First-principles data

## RuO4 (C2/c)
r2SCAN+D3(BJ) results
electron effective mass: 2.36 mₑ

## PdHg2Zn2 (R-3m)
MVS results
electronic density of states near the Fermi level (within about 0.2 eV): 0.259 states/eV per atom

## AgCd2AlS4 (C2)
DFT-r2SCAN results
V/N: 23 Å³ per atom

## Sr2SnO4 (P4_2/ncm), under biaxial strain of +3.6% in the (001) plane
DFT-HSE06 results
calculated direct gap E_g,dir: 4.249 eV
measured: unstrained Sr2SnO4 (Cmce): optical gap = 4.6 eV (roughly, at an unstated temperature, by optical absorption)